Calculations on Ta4GeC3 in No. 215 with r²SCAN yield a unit-cell parameter a of 5.053 Å. Calculations on ordered In1.5Al0.5O3 in No. 146 with GGA-PBE yield a unit-cell parameter a of 5.381 Å and a c-axis lattice parameter of 14.23 Å. With GGA-PBEsol, we obtain for the Hf_Ti defect in ordered Zr0.5Ti0.5C in No. 166 (1 of 7 replaced) a unit-cell parameter a of 3.196 Å, a c-axis lattice parameter of 15.59 Å, an average nearest-neighbor distance at the 6-coordinate dopant site of 2.258 Å and a per-atom volume change ΔV/V_0 of 1.617 %. Calculations on ordered Ge0.75Si0.25 in No. 156 with GGA-PBEsol yield a unit-cell parameter a of 3.967 Å and a c-axis lattice parameter of 13.00 Å. Calculations on the Ba_Y defect in YScInN3 in No. 44 (1 of 5 replaced) with GGA-PBEsol yield a unit-cell parameter a of 3.330 Å, a lattice parameter b of 4.780 Å, a c-axis lattice parameter of 9.910 Å, an average nearest-neighbor distance at the 6-coordinate dopant site of 2.556 Å and a per-atom volume change ΔV/V_0 of 3.421 %. Calculations on the O_N defect (site 2 of 4) in α-Si3N4 in No. 159 (1 of 16 replaced) with GGA-PBE yield a unit-cell parameter a of 7.882 Å, a c-axis lattice parameter of 5.647 Å, an average nearest-neighbor distance at the 3-coordinate dopant site of 1.834 Å and a per-atom volume change ΔV/V_0 of 1.467 %. Calculations on LiGaO2 in Pna21 with r²SCAN yield a unit-cell parameter a of 5.410 Å, a lattice parameter b of 6.356 Å, a c-axis lattice parameter of 5.009 Å, a ρ of 4.190 g/cc, a mean nearest-neighbour (NN) spacing of 1.878 Å and a shortest nearest-neighbor distance of 1.849 Å. When LiGaO2 (Pna21) is measured, a = 5.406, c = 5.013 Å (on the paper's own axes) and the density is 4.19 g/cm³ (orthorhombic, class 2mm). Calculations on the Cd_Ag defect in tetragonal AgGaS2 (25% Cd doping) with GGA-PBEsol yield a unit-cell parameter a of 5.684 Å and an average nearest-neighbor distance at the 4-coordinate dopant site of 2.544 Å. With r²SCAN, we obtain for the Bi_Cd defect in Na2CdPb in No. 216 (1 of 8 replaced) a unit-cell parameter a of 7.434 Å, an average nearest-neighbor distance at the 8-coordinate dopant site of 3.345 Å and a per-atom volume change ΔV/V_0 of 2.813 %. Calculations on NaZnP in P4/nmm with GGA-PBEsol yield a unit-cell parameter a of 4.008 Å and a c-axis lattice parameter of 6.847 Å. In experiments on it, a = 4.066 Å. With GGA-PBE, we obtain for Al substituting for Si (site 5 of 5) in SnSi5C6 in P3m1 (1 in 15) a unit-cell parameter a of 3.178 Å, a c-axis lattice parameter of 15.74 Å, an average nearest-neighbor distance at the 4-coordinate dopant site of 2.020 Å and a per-atom volume change ΔV/V_0 of 0.453 %. Calculations on a thin (110)-oriented layer of AlAs (≈14-Å-thick layer) with GGA-PBEsol yield a unit-cell parameter a of 4.017 Å, a lattice parameter b of 5.681 Å, a mean nearest-neighbour (NN) spacing of 2.445 Å and a thickness between the outermost atoms of 12.50 Å. With GGA-PBEsol, we obtain for the Pb_Li defect in LiH in No. 225 (1 of 27 replaced) a unit-cell parameter a of 4.075 Å, an average nearest-neighbor distance at the 6-coordinate dopant site of 2.305 Å and a per-atom volume change ΔV/V_0 of 7.051 %. With GGA-PBEsol, we obtain for the Pb_Sb defect in Ti3Sb in No. 223 (1 of 8 replaced) a unit-cell parameter a of 5.161 Å, an average nearest-neighbor distance at the 12-coordinate dopant site of 2.930 Å and a per-atom volume change ΔV/V_0 of 0.567 %. With r²SCAN, we obtain for ordered MgSe0.4Te0.6 in No. 12 a unit-cell parameter a of 7.051 Å, a lattice parameter b of 4.071 Å and a c-axis lattice parameter of 16.79 Å. Calculations on CsGaS2-mC16 with GGA-PBE yield a unit-cell parameter a of 7.716 Å, a lattice parameter b of 12.41 Å and a c-axis lattice parameter of 5.983 Å. Measurements on CsGaS2 (C2/c) find a = 10.572, b = 10.571, c = 16.085 Å (monoclinic TlGaSe2 type, layered, single crystal, 293 K, single-crystal XRD, on the paper's own axes). With GGA-PBEsol, we obtain for the Ga_Al defect (site 2 of 2) in ordered AlAs0.5Sb0.5 in No. 3 (1 of 12 replaced) a unit-cell parameter a of 5.933 Å, a lattice parameter b of 5.927 Å, a c-axis lattice parameter of 9.322 Å, an average nearest-neighbor distance at the 4-coordinate dopant site of 2.560 Å and a per-atom volume change ΔV/V_0 of -0.126 %. Calculations on the Mg_Cu defect (site 2 of 4) in ordered CuCl0.75Br0.25 in No. 156 (25% Mg doping) with GGA-PBEsol yield a unit-cell parameter a of 3.737 Å, a c-axis lattice parameter of 13.89 Å, an average nearest-neighbor distance at the 4-coordinate dopant site of 2.784 Å and a per-atom volume change ΔV/V_0 of 7.554 %. With r²SCAN, we obtain for Cd substituting for Al (site 3 of 4) in W3Al5 in Pmmm (5% Cd) a unit-cell parameter a of 3.546 Å, a lattice parameter b of 4.196 Å, a c-axis lattice parameter of 8.194 Å, an average nearest-neighbor distance at the 12-coordinate dopant site of 2.848 Å and a per-atom volume change ΔV/V_0 of 1.412 %. With GGA-PBE, we obtain for the S_N defect (next to 3 Ge and 1 Si) in ordered Ge1.5Si1.5N4 in No. 166 (1 of 16 replaced) a unit-cell parameter a of 5.772 Å, a c-axis lattice parameter of 14.26 Å, an average nearest-neighbor distance at the 4-coordinate dopant site of 2.209 Å and a per-atom volume change ΔV/V_0 of 5.101 %. Calculations on Ge2Si in No. 6 with r²SCAN yield a unit-cell parameter a of 5.579 Å, a lattice parameter b of 3.953 Å and a c-axis lattice parameter of 11.84 Å. Calculations on the Ga_Si defect (site 3 of 4) in 8H-SiC (12.5% Ga doping) with r²SCAN yield a unit-cell parameter a of 3.087 Å, a c-axis lattice parameter of 20.49 Å, an average nearest-neighbor distance at the 4-coordinate dopant site of 2.005 Å and a per-atom volume change ΔV/V_0 of 2.381 %. With GGA-PBEsol, we obtain for CuSnO2 in No. 129 a unit-cell parameter a of 3.801 Å, a c-axis lattice parameter of 8.768 Å, a ρ of 5.618 g/cc, a mean nearest-neighbour (NN) spacing of 2.089 Å and a shortest nearest-neighbor distance of 1.951 Å. Calculations on a sheet of NbTe2 with GGA-PBE yield a unit-cell parameter a of 3.691 Å and a thickness between the outermost atoms of 3.685 Å. With PBE+D3(BJ), we obtain for Lu substituting for Zr in ZrMoS4 in Pmmn (1 in 4) a unit-cell parameter a of 3.340 Å, a lattice parameter b of 11.64 Å, a c-axis lattice parameter of 5.913 Å, an average nearest-neighbor distance at the 6-coordinate dopant site of 2.602 Å and a per-atom volume change ΔV/V_0 of 0.653 %. With PBE+D3(BJ), we obtain for the Sb_S defect in VS2 in No. 164 (25% Sb doping) a unit-cell parameter a of 3.167 Å, a c-axis lattice parameter of 6.052 Å, an average nearest-neighbor distance at the 3-coordinate dopant site of 2.813 Å and a per-atom volume change ΔV/V_0 of 9.956 %. Calculations on ordered RuGe0.5Si0.5 in No. 4 with GGA-PBE yield a unit-cell parameter a of 4.805 Å, a lattice parameter b of 4.815 Å, a c-axis lattice parameter of 4.823 Å, a ρ of 9.015 g/cc, a mean nearest-neighbour (NN) spacing of 2.426 Å and a conventional unit cell angle β of 91.04 deg. Calculations on Ba2TiNbO6 in No. 123 with GGA-PBE yield a unit-cell parameter a of 4.086 Å, a c-axis lattice parameter of 8.167 Å, a ρ of 6.229 g/cc, a mean nearest-neighbour (NN) spacing of 2.198 Å and a mean nearest-neighbour (NN) distance of barium for a coordination number of 12 of 2.889 Å. With GGA-PBE, we obtain for the Ga_Fe defect in L12 Pd3Fe (1 of 8 replaced) a unit-cell parameter a of 3.891 Å, an average nearest-neighbor distance at the 12-coordinate dopant site of 2.769 Å and a per-atom volume change ΔV/V_0 of 0.248 %. With r²SCAN, we obtain for the Pb_Sb defect (site 2 of 2) in a sheet of BiSb3O4Br4 (1 of 6 replaced) a unit-cell parameter a of 5.418 Å, a thickness between the outermost atoms of 5.748 Å, an average nearest-neighbor distance at the 4-coordinate dopant site of 2.607 Å and an areal strain based on area per atom of 0.112 %. Calculations on a thin (110)-oriented layer of Mo (≈9-Å-thick layer) with GGA-PBE yield a unit-cell parameter a of 3.158 Å, a lattice parameter b of 4.466 Å, a mean nearest-neighbour (NN) spacing of 2.659 Å and a thickness between the outermost atoms of 6.531 Å. Calculations on stannite Cu2CdSnS4 in I-42m with r²SCAN yield a unit-cell parameter a of 5.581 Å and a c-axis lattice parameter of 10.88 Å. Experimentally, Cu2CdSnS4 (I-42m) has a = 5.586 Å (tetragonal).